First-principles data

compound	symmetry	system	experimental value	method	remark	result
Pb₃SSe₂	P-3m1, #164	-	-	HSE06@PBE	-	theoretical direct band gap 0.574 eV
2H delafossite CuGaO₂	-	+1% (0001) biaxial strain	-	GGA-PBE	-	out-of-plane strain normal to (0001) -0.405 %
Al₂CaO₆Sn	R32, #155	10 GPa	-	GGA-PBEsol	doubtful	directionally averaged hole effective mass (harmonic mean) 1.890 m₀
Mg₅S₄Se	R3m, #160	-	-	MACE-MPA-0 (machine-learned potential)	without LO-TO splitting	highest Γ-point phonon frequency 400 cm^-1
C₅HfNb₄	R-3m, #166	-1.2% (0001) biaxial strain	-	GGA-PBE	-	lattice parameter along the a axis 3.155 Å; c lattice constant 39.36 Å; mass density 8.959 g cm⁻³; average distance from each atom to its closest neighbor 2.236 Å; minimum first-shell coordination distance d_min of Nb 2.221 Å; maximum first-shell bond length around niobium 2.248 Å
O₉Pb₂SnTi₃	P-3m1, #164	-	-	GGA-PBEsol	without LO-TO splitting	highest Γ-point phonon frequency 786 cm^-1
Bi₃GaSc₂	P-6m2, #187	-	-	GGA-PBE	-	ΔHf -0.31 eV/atom
NiCu9Al2	P-3m1	at 2.5 GPa	-	GGA-PBEsol	-	DOS near EF (about ±0.4 eV) 0.368 states/eV per atom
MgCdZn2S4	P3m1	-	-	MACE-MPA-0 (machine-learned potential)	-	average volume per atom 22.4 Å3/atom
Ga₃Nb	I4/mmm, #139	-	-	GGA-PBEsol	without LO-TO splitting	highest Γ-point phonon frequency 250 cm^-1
O₄SiSn	I4₁md, #109	-	-	GGA-PBEsol	-	elastic modulus C13 156.7 GPa; elastic modulus C33 572.2 GPa; elastic modulus C44 72.92 GPa; Poisson's ratio (Voigt–Reuss–Hill average) 0.321; polycrystalline longitudinal sound velocity 7.545 km s⁻¹; isotropic aggregate VS 3.872 km s⁻¹
ZnSiO3	Ibam	-	ZnSiO3 (C2/c): volume = 11.05 Å³/atom (diffraction)	GGA-PBE	-	average volume per atom 14.4 Å3/atom